Calculated properties

Task: estimate the DFT-LDA result for tetragonal SnCdSeTe [P4/mmm] (remark: without LO-TO splitting).
Answer: highest-frequency Γ mode without LO–TO splitting 119 cm-1

Q: What does GGA-PBE give for orthorhombic ordered Ga0.5Al0.5N [Ima2]?
A: The energy relative to the ordered P-4m2 structure is 1.977 meV per atom.

Q: What does rev-vdW-DF2 give for orthorhombic ordered W0.25Mo0.75Te2 [Imm2] (uniaxially strained by -2.4% along [010])?
A: The calculated direct gap Eg,dir is 0.933 eV.

Task: estimate the SevenNet-0 (machine-learned potential) result for orthorhombic TiNbCo2 [Pmm2].
Answer: heat of formation -0.24 eV per atom

Task: estimate the GGA-PBEsol result for Mn2SSe [R-3m] (remark: without LO-TO splitting).
Answer: highest-frequency Γ mode without LO–TO splitting 252 cm-1

Task: estimate the PBE+D3(BJ) result for trigonal ordered MoS0.5SeTe0.5 [P3m1] (+4.5% [11-20]/[0001] shear strain).
Answer: lowest q = 0 optical phonon frequency ν_opt (minus sign if imaginary) 26.49 cm-1

Task: estimate the GGA-PBE result for half-Heusler TiNiSi (biaxially strained by -3.6% in the (110) plane).
Answer: mean atomic volume 13.7 Å3/atom
In experiments on unstrained TiNiSi (Pnma), the volume is 13.19 Å³/atom (diffraction).

Q: What does MACE-MPA-0 (machine-learned potential) give for HfZr3O8 [C222] (+0.75% biaxial strain in the (001) plane)?
A: The strain-induced change in total energy is 0.908 meV per atom and the mean in-plane stress (negative in compression) is 1.302 GPa.

Task: estimate the GW (G0W0@PBEsol) result for altaite (lead(II) telluride) (biaxially strained by -1% in the (001) plane).
Answer: calculated direct gap Eg,dir 1.008 eV
Experimentally, unstrained PbTe (rocksalt, Fm-3m) has a smallest direct gap of 0.32 eV (300 K).

Q: What does SCAN give for tetragonal MnCuAl4 [I422]?
A: The net magnetization is 0.23 μB/atom.

Q: What does GGA-PBE give for orthorhombic hafnium monosilicide (HfSi) [Cmmm] (using the TiSi cell parameters)?
A: The electronic density of states near the Fermi level (within about 0.2 eV) is 0.326 states/eV per atom and the mean Fermi velocity ⟨vF⟩ is 6.871 10⁵ m/s.

Q: What does PET-OMat-S (machine-learned potential) give for orthorhombic GeSb2S2Te2 [Imm2] (remark: without LO-TO splitting)?
A: The highest-frequency Γ mode without LO–TO splitting is 299 cm-1.